wolframite nickel(II) tungstate, +1.5% uniaxial strain along [010] by DFT-HSE06 -> net spin moment 0.3 μB/atom
MoRh8 (I4/mmm), -3% biaxial strain in the (001) plane by MS-B86bl -> density of states within about 0.2 eV of the Fermi energy 0.956 states/eV per atom
C4H5BrN2O (#2), at 3 GPa by r2SCAN+D3(BJ) -> maximum first-shell bond length around hydrogen 1.091 Å, volume strain ε_V -14.55 %
AlMo (#141) by EAM (force field) -> total energy with respect to the C2/m structure 57.99 meV/atom
Re3Pt12Cu (#123) by DFT-r2SCAN (remark: doubtful: the cells may be in different spin or electronic states, so their differences needn't come from the stated change) -> cell length a 3.903 Å
Cs5AuO2Te (#123), +1.5% uniaxial strain along [001], other dimensions held by SCAN+rVV10 -> median optical transition energy 5.982 eV
Mg2HfZrN4 (P2/m), +1% biaxial strain in the (001) plane by DFT-PBEsol -> average volume per atom 11 Å³ per atom
SrZnBiF (#129), +1.5% biaxial strain in the (001) plane, other dimensions held by Hartree-Fock -> computed lowest direct bandgap 5.225 eV
rhombohedral chromium trichloride by r2SCAN+rVV10 -> average volume per atom 22 Å³ per atom [measured: CrCl3 (P3212): volume = 22.60 Å³/atom (diffraction)]
potassium peroxide (#64), +0.75% uniaxial strain along [100] by PET-MAD-S 1.6+D3(BJ) (machine-learned potential) -> average volume per atom 18 Å³ per atom [measured: unstrained KO (Cmce): volume = 19.10 Å³/atom (diffraction)]
YLuAl2O6 (#164), +2% uniaxial strain along [1-100] by DFT-PBEsol -> electron band mass 0.38 m₀
Fe3Sn (#194) by DFT-PBEsol -> net spin moment 1.6 μB/atom [measured: net moment = 1.7 μB/atom (at 2 K, by SQUID magnetometry, on a single crystal)]
CsNpAgS3 (#63) by LDA+SOC -> net spin moment 0.4 μB/atom
FrKCuAuTe2 (#156) by DFT-r2SCAN -> ρ 6.428 g cm⁻³, average nearest-neighbour interatomic distance 3.048 Å, cell length a 4.631 Å, unit-cell edge length c 10.82 Å, average Cu-site bond length (3 nearest neighbors) 2.673 Å
α-titanium by WC -> density of states within about 0.2 eV of the Fermi energy 1.178 states/eV per atom, Fermi velocity averaged over the Fermi surface 2.486 10⁵ m/s
In3Al2As3Sb2 (Imm2) by mBEEF -> electron band mass 0.05 m₀
PbTi2GeO6 (#225), at 8 GPa by LAK -> average volume per atom 12 Å³ per atom
Pd5SnTe2 (#139), -1% biaxial strain in the (001) plane by rev-vdW-DF2 -> density of states within about 0.2 eV of the Fermi energy 0.332 states/eV per atom, strain energy 1.639 meV/atom, mean in-plane stress σ_∥ (positive = tensile) -1.462 GPa
Ta2WZrSe8 (#187) by rev-vdW-DF2 -> formation energy from the elements -0.8 eV atom⁻¹
V6PdSn (P3) by PET-OMAD-S (machine-learned potential) -> softest optical mode frequency at q = 0 (negative if unstable) 91.21 cm-1
BaAgCuSe2 (#67) by r2SCAN+D3(BJ) -> electron band mass 0.48 m₀
PtTl2F6 (#164) by DSH -> computed lowest direct bandgap 5.254 eV
Sn3Zr2SSe9 (#156), +3% uniaxial strain along [11-20] by PET-MAD-S 1.6+D3(BJ) (machine-learned potential) -> average volume per atom 26 Å³ per atom
TiMo2TaS8 (#187), -0.8% uniaxial strain along [1-100] by rev-vdW-DF2 -> density of states within about 0.4 eV of the Fermi energy 0.308 states/eV per atom, strain energy 0.719 meV/atom, applied uniaxial stress (σ > 0 for tension) -1.394 GPa